Simulation summary

RhCo (R-3m), -0.8% [0001] uniaxial strain; DFT (PBEsol); a: 2.607 Å; lattice parameter c: 12.38 Å; density ρ: 11.06 g cm⁻³; average nearest-neighbor distance ⟨dNN⟩: 2.554 Å; shortest Co nearest-neighbour distance: 2.554 Å; maximum first-shell bond length around cobalt: 2.607 Å
TiCrN2 (P4/mmm); DFT (PBEsol); a: 2.941 Å; lattice parameter c: 4.133 Å; density ρ: 5.941 g cm⁻³; average nearest-neighbor distance ⟨dNN⟩: 2.066 Å
berthierite (FeSb2S4), under biaxial strain of +2.4% in the (001) plane; DFT (r2SCAN); a: 11.56 Å; cell parameter along the b axis: 3.731 Å; lattice parameter c: 13.56 Å; density ρ: 4.854 g cm⁻³; average nearest-neighbor distance ⟨dNN⟩: 2.374 Å; shortest Fe nearest-neighbour distance: 2.256 Å; vs observed: FeSb2S4 (Pnma): a = 11.423, b = 3.765, c = 14.174 Å (diffraction, on the paper's own axes); unstrained FeSb2S4 (berthierite, Pnma): density = 4.6 g/cm³
Y2InGaO6 (P-6m2); DFT (PBE); a: 3.628 Å; lattice parameter c: 11.97 Å; density ρ: 5.576 g cm⁻³; average nearest-neighbor distance ⟨dNN⟩: 2.084 Å; shortest O nearest-neighbour distance: 1.882 Å; maximum first-shell bond length around oxygen: 2.321 Å
WTeMo2O12 (Imm2); DFT-LDA; a: 7.518 Å; cell parameter along the b axis: 7.522 Å; lattice parameter c: 7.607 Å; density ρ: 5.367 g cm⁻³; average nearest-neighbor distance ⟨dNN⟩: 1.852 Å
ordered PbS0.5Se0.5 (P4/mmm), P = 3 GPa; DFT (r2SCAN); a: 4.230 Å; lattice parameter c: 5.979 Å; density ρ: 8.153 g cm⁻³; average nearest-neighbor distance ⟨dNN⟩: 2.990 Å; shortest Se nearest-neighbour distance: 2.990 Å; maximum first-shell bond length around selenium: 2.991 Å
Sc3NSe3 (P-62m), +1.5% [11-20] uniaxial strain; DFT (PBEsol); a: 6.638 Å; lattice parameter c: 3.549 Å; density ρ: 4.682 g cm⁻³; average nearest-neighbor distance ⟨dNN⟩: 2.315 Å; shortest N nearest-neighbour distance: 1.917 Å; maximum first-shell bond length around nitrogen: 1.923 Å
Sn2WCrS8, sheet; DFT (PBEsol); a: 3.144 Å; cell parameter along the b axis: 9.269 Å; average nearest-neighbor distance ⟨dNN⟩: 2.278 Å; thickness between the outermost atoms: 8.962 Å; shortest Sn nearest-neighbour distance: 2.502 Å; maximum first-shell bond length around tin: 2.525 Å